Computed values

[r²SCAN] WNi₂Cu (P4/mmm, no. 123): mean atomic volume = 12 Å³ per atom
[r²SCAN] Ag6AuGa (P4/mmm): Bader volume averaged over Ag sites = 16.9 Å3, Bader volume averaged over Au sites = 19.9 Å3, Bader volume averaged over Ga sites = 15.6 Å3
[r²SCAN] Mg₄Ni₃Pd (R-3m, no. 166): saturation magnetization = 0.071 T, P(E_F) = 29 %
[r²SCAN] YbGaAl (P6₃/mmc, no. 194): lightness (L*) = 78, color coordinate a* = 2, colour coordinate b* = 2, C* value in CIELAB color space = 2
[r²SCAN] ScHfZn₂ (P4/mmm, no. 123): N(E_F) with SOC = 0.69 per eV per atom, E_coh with spin-orbit coupling = 3.55 eV/atom
[r²SCAN] Ce2Ni7-type La₂Ni₇: saturation magnetization = 0.12 T, P(E_F) = -39 %; vs experiment: saturation moment per atom 0.08556 μB (in a saturating field, 4.2 K, magnetisation extrapolated from high field)
[r2SCAN+U] La4CuMn3O12 (P-1): mean atomic volume = 12 Å³ per atom
[r2SCAN+rVV10] CsTlPaCl6 (P-31c): saturation magnetization = 0.037 T
[r2SCAN+rVV10] La₃Pd₂Sb₄ (C2/m, no. 12): principal EFG component V_zz at the Pd site = 3.03 ×10²¹ V/m², palladium electric field gradient (EFG) asymmetry parameter = 0.12, magnitude of C_Q(Pd) = 48.3 MHz, highest-frequency Pd NQR line = 14.5 MHz
[r²SCAN] SrMnRuAs₂ (I-4m2, no. 119): electronic density of states at the Fermi level N(E_F) = 0.44 per eV per atom
[r²SCAN] Y₅Al (C2/m, no. 12): C11 = 80.0 GPa, C12 = 32.5 GPa, C13 = 19.9 GPa, C22 = 79.9 GPa, C23 = 34.2 GPa, C33 = 71.9 GPa
[r2SCAN shifted to the HSE06 gap] GaNb₃O₉ (Pmc2₁, no. 26): refractive index n along [100] at λ = 589 nm = 2.32, b-axis refractive index at 589 nm = 2.33, refractive index at 589 nm for light polarized along c = 2.21
[r²SCAN] MgNi₂PdN (P4/mmm, no. 123): ε_2^inter(0.5 eV) = 24, ε_2^inter(0.75 eV) = 23, ε_2^inter(1 eV) = 23, ε_2^inter(1.25 eV) = 19, ε_2^inter(1.5 eV) = 26, ε_2^inter(2 eV) = 14
[HSE] RbAlS₃ (Cc, no. 9): computed E_g^dir = 3.67 eV, computed E_g (with SOC) = 3.55 eV
[r2SCAN+U+rVV10] K₃CaMn₂Br₉ (P-3m1, no. 164): first-neighbor distance r(Mn–Br) = 2.63 Å, first-neighbor distance r(Ca–Br) = 2.80 Å, first-neighbor distance r(K–Br) = 3.67 Å
[r²SCAN] Zn₂V₂O₇ (P-1, no. 2): bulk modulus = 95.7 GPa; vs experiment: Zn2V2O7 (C2/c): bulk modulus 58 GPa (powder, synchrotron XRD under pressure)